DFT results

1. Mn6IrNi (space group P4/mmm): PBEsol mass density 11.13 g/cm3, nearest-neighbor distance averaged over all atoms 2.446 Å, cell parameter a 3.529 Å, cell parameter along the c axis 6.954 Å, average of the 12 shortest interatomic distances from the Ir site 2.516 Å
2. rock-salt LiCl (space group Fm-3m), at 6 GPa: LDA volume 13.6 Å³/atom [experimental value: LiCl (Fm-3m) at ambient pressure: volume = 17.00 Å³/atom (diffraction)]
3. ordered K0.5Li0.5NbO3 (space group C2), (001) plane strained biaxially by +2.4%: r2SCAN d_max from Nb to its first coordination shell 2.146 Å
4. CSi3 (space group P-4m2): PBEsol volume 14.6 Å³/atom
5. Co4N (space group P-43m): PBE (remark: doubtful) net spin moment 0.90 Bohr magnetons per atom
6. 1T-PtS2 (space group P-3m1), in the unit cell of PtSe2: PBE+D3(BJ) (remark: without LO-TO splitting) highest phonon wavenumber at q = 0 (without LO–TO splitting) 303 cm⁻¹ [experimental value: PtS2 (P-3m1): highest zone-centre phonon = 343 cm⁻¹ (film, Raman)]
7. AlAsO4 (space group P3221): SevenNet-l3i5 (machine-learned potential) ΔEf -1.98 eV/atom [experimental value: formation enthalpy = -1431.1 kJ/mol (298.15 K)]
8. Sb2Te3 (space group R-3m), pressure: 8 GPa: PBE+D3(BJ) relative change in volume ΔV/V0 -12.68 %
9. orthorhombic ZnSiN2 (space group Pna21), -3% uniaxial strain along [010]: CHGNet 0.3.0 (machine-learned potential) energy relative to the unstrained structure 6.348 meV per atom, axial stress under uniaxial loading (tensile positive) -6.058 GPa
10. ordered W0.5Mo0.5Se2 (space group P-6m2), (0001) plane strained biaxially by +3%: PBE+D3(BJ) strain perpendicular to the (0001) plane -1.137 %
11. SnSi2 (space group Imma), on the lattice of GeSi2: LDA (remark: doubtful) DOS within ~0.2 eV of EF 0.111 states/eV per atom
12. AlGaInP3 (space group P3m1): PBE elastic modulus C13 36.15 GPa, elastic modulus C33 146.4 GPa, elastic modulus C44 36.13 GPa, Poisson's ratio from the Hill-averaged bulk and shear moduli 0.258, empirically estimated Vickers hardness 6.221 GPa, polycrystalline longitudinal sound velocity 5.829 km/s
13. zincblende HfC, pressure: 8 GPa: PW91 computed Eg^dir 0.264 eV
14. WSSe, free-standing 2D crystal, +1.5% in-plane biaxial strain: PBEsol energy relative to the unstrained structure 6.457 meV per atom, average in-plane stress (tensile positive) 2.388 N/m
15. SrMg2Al (space group P4/mmm): PBEsol minimum optical phonon frequency ω_min at the Γ point (imaginary modes negative) 107.2 cm⁻¹
16. ordered Hf0.5Zr0.5Se2 (space group P-4m2): MACE-MPA-0 (machine-learned potential) volume 24.2 Å³/atom
17. rocksalt CsH (space group Fm-3m): HSE03 computed Eg^dir 2.926 eV [experimental value: band gap = 4.4 eV (at zero pressure)]
18. SrSi2 (space group P6/mmm): PBE+D3(BJ) minimum optical phonon frequency ω_min at the Γ point (imaginary modes negative) -44.65 cm⁻¹
19. ordered Cd0.5Zn0.5O (space group P4mm), in the unit cell of CdSnO2: LDA DOS within ~0.2 eV of EF 0.184 states/eV per atom, Fermi-surface average of vF 4.404 10⁵ m/s
20. LiCH3O3 (space group Pna21): optB88-vdW (remark: doubtful) direction-averaged hole mass mh (harmonic mean) 5.463 m_0
21. Sc2BC2 (space group I4/mmm): PBE volume 11.9 Å³/atom
22. Sn2NiCu5 (space group Amm2), (010) plane strained biaxially by -1%: r2SCAN cell parameter a 4.233 Å, b-axis length 5.467 Å, cell parameter along the c axis 9.475 Å, mass density 9.295 g/cm3, nearest-neighbor distance averaged over all atoms 2.577 Å, minimum first-shell distance around Cu 2.532 Å
23. Ga4In2P5As (space group Cm), -3.6% strain along [100], no Poisson relaxation: PET-OMAD-S+D3(BJ) (machine-learned potential) energy relative to the unstrained structure 11.73 meV per atom, axial stress under uniaxial loading (tensile positive) -4.895 GPa
24. NbZrHf2O8 (space group Pmm2), (001) plane strained biaxially by +1%: PBE (remark: doubtful: the average over energy may be far from the value at the Fermi level itself, and can even change the other way) DOS within ~0.4 eV of EF 0.256 states/eV per atom